Simulation summary

DFT-LDA gives NaCl-type NaH a volume of 13.0 Å³ per atom. In experiments on NaH (Fm-3m), the volume is 14.53 Å³/atom (diffraction).

PBE+D3(BJ) predicts that Be₂BrCl₃ [Cm] has a mean electron effective mass of 0.47 electron masses.

HSE06@PBE predicts that α-PbO2-type SnO2 [Pbcn] has a calculated band gap of 3.13 eV. Measurements on SnO2 (Pbcn) find a band gap of 3.74 eV (film, optical transmission).

r2SCAN meta-GGA gives the (110) surface of rock-salt KCl [Fm-3m] (20.3 Å film) an ionization potential of 6.07 eV. When KCl (Fm-3m) is measured, the ionisation energy is 8.6 eV (slow-electron absorption).

PBE+U predicts that a sheet of VOCl [Pmmn] (1 layer) has an ionization potential of 6.86 eV.

DFT (PBE) gives the rutile MoO₂ (100) surface (thickness t = 11.7 Å) a work function of 4.67 eV. As measured, MoO2 (monoclinic distorted rutile, P21/c) has a work function of 5.15 eV (VLEED).

DFT (PBEsol) gives a neutral Ta vacancy in TaSi₂ [P3₂12] (27-site supercell) a density of states within about 0.4 eV of the Fermi level of 0.292 states/eV per atom.

PBE+D3(BJ) predicts that a 2D sheet of BiSbS₃ [P2₁/m] (1-layer-thick film) has a calculated smallest direct gap of 1.317 eV.

PET-MAD-S 1.6 (machine-learned potential) gives a neutral Mo-on-W antisite in WMoSeTe₃ [P3m1] (24-atom supercell, elemental reference states) (remark: doubtful: it includes the strain energy of another functional's geometry) a formation energy of -0.56 eV.

rSCAN gives RhAl₃ [Pm-3m] a density of states within about 0.2 eV of the Fermi level of 0.284 states/eV per atom.

rev-vdW-DF2 gives a 2D sheet of PdTaNbS₆ [Cm] (2L) a density of states within about 0.2 eV of the Fermi level of 0.163 states/eV per atom.

DFT (PBEsol) gives Ru₂Fe₂PdNi₃ [P4mm] a density of states within about 0.4 eV of the Fermi level of 1.243 states/eV per atom, a spin polarisation near the Fermi level of -21.12 % and a largest spin moment on one atom of 2.876 μB.